Within G0W0@r2SCAN, monoclinic CsSbS2 (#15) (start: r²SCAN) is found to have a least direct gap by G0W0 from r2SCAN of 3.09 eV and an excess of the least direct gap over the band gap by G0W0 from r2SCAN of 0.00 eV.
Within G0W0@r2SCAN, triclinic BaGa3AlThN6 (#1) (start: r²SCAN) is found to have a least direct gap by G0W0 from r2SCAN of 3.70 eV and an excess of the least direct gap over the band gap by G0W0 from r2SCAN of 0.09 eV.
Within G0W0@r2SCAN, rhombohedral Be2(NH3)B4N4F4 (#146) (start: r²SCAN) is found to have a least direct gap by G0W0 from r2SCAN of 7.37 eV and an excess of the least direct gap over the band gap by G0W0 from r2SCAN of 0.42 eV.
tetragonal CsBaP (#129) was studied in G0W0@r2SCAN, where its least direct gap by G0W0 from r2SCAN equals 2.03 eV and its excess of the least direct gap over the band gap by G0W0 from r2SCAN equals 0.00 eV.
Experiment gives SiP (Cmc21) a band gap of 1.71 eV. Within G0W0@r2SCAN, hexagonal silicon phosphide (#194) (start: r²SCAN) is found to have a least direct gap by G0W0 from r2SCAN of 2.51 eV and an excess of the least direct gap over the band gap by G0W0 from r2SCAN of 1.35 eV.
FeOCl-type zirconium nitride iodide (start: r²SCAN) was studied in G0W0@r2SCAN, where its least direct gap by G0W0 from r2SCAN equals 2.77 eV and its excess of the least direct gap over the band gap by G0W0 from r2SCAN equals 0.00 eV.
CsMg6Al5Te14 (P1) was studied in G0W0@r2SCAN, where its least direct gap by G0W0 from r2SCAN equals 3.66 eV and its excess of the least direct gap over the band gap by G0W0 from r2SCAN equals 0.04 eV.
Within G0W0@r2SCAN, Cs3GaO3 (P21/c) (start: r²SCAN) is found to have a least direct gap by G0W0 from r2SCAN of 4.70 eV and an excess of the least direct gap over the band gap by G0W0 from r2SCAN of 0.00 eV.
cubic LiHfPtGa (#216) (start: r²SCAN) was studied in G0W0@r2SCAN, where its least direct gap by G0W0 from r2SCAN equals 2.45 eV and its excess of the least direct gap over the band gap by G0W0 from r2SCAN equals 0.76 eV.
Within G0W0@r2SCAN, monoclinic Hf2TeO6 (#14) (start: r²SCAN) is found to have a least direct gap by G0W0 from r2SCAN of 5.15 eV and an excess of the least direct gap over the band gap by G0W0 from r2SCAN of 0.16 eV.
BeSiS3 (P42/mcm) was studied in G0W0@r2SCAN, where its least direct gap by G0W0 from r2SCAN equals 4.61 eV and its excess of the least direct gap over the band gap by G0W0 from r2SCAN equals 0.48 eV.